First-principles data

tetragonal ZnLi2Br4 (I-4) by HSE -> crystallographic density D_x 3.380 g cm⁻³, ⟨d_NN⟩ 2.466 Å, lattice parameter along the a axis 5.768 Å, c 11.78 Å, mean nearest-neighbour (NN) distance of lithium for a coordination number of 4 2.544 Å
orthorhombic Sn3Rh3Zr3Li2Na (Imm2), external pressure of 12 GPa by r2SCAN+rVV10+SOC -> computed E_g^dir 1.675 eV
rhombohedral SnZnCuBa (R3m) by PBEsol+D3(BJ) -> atomic volume 23.8 Å³/atom
triclinic GaKF3 (P-1) by r²SCAN -> electron effective mass 0.96 m_e
PdPtS2 (Pmmm) by MS-PBEl -> atomic volume 18.8 Å³/atom
rhombohedral RaNa4P2 (R-3m), -3% [1-100] uniaxial strain by GGA-PBEsol -> computed energy band gap 0.66 eV
YSbSe (I4/mmm) by r²SCAN -> density of states within about 0.2 eV of the Fermi energy 0.054 states/eV per atom, isotropic shear modulus μ (Hill approximation) 39.69 GPa, Hill-averaged Young's modulus 100.9 GPa, elastic stiffness coefficient c11 139.3 GPa, elastic stiffness coefficient c12 69.27 GPa, elastic stiffness coefficient c13 26.38 GPa
tetragonal Ga2S2Te (I4_1md), -3% [100] uniaxial strain by GGA-PBEsol -> strain energy E_s 3.907 meV atom⁻¹, uniaxial stress (tension positive) -1.665 GPa
monoclinic K2RbGd3S6 (C2/m) by GGA-PBEsol -> magnetic moment 1.75 μ_B/atom
Cs2YbCl4 (I4/mmm), at 4.5 GPa by N12 (remark: 4f levels left out) -> computed energy band gap 5.80 eV
2H-TaS2 by DFT-LDA -> atomic volume 17.9 Å³/atom; vs experiment: volume 19.18 Å³/atom (diffraction)
monoclinic LaSO3Cl (P2_1/m) by DD-r2SCANH -> computed energy band gap 8.14 eV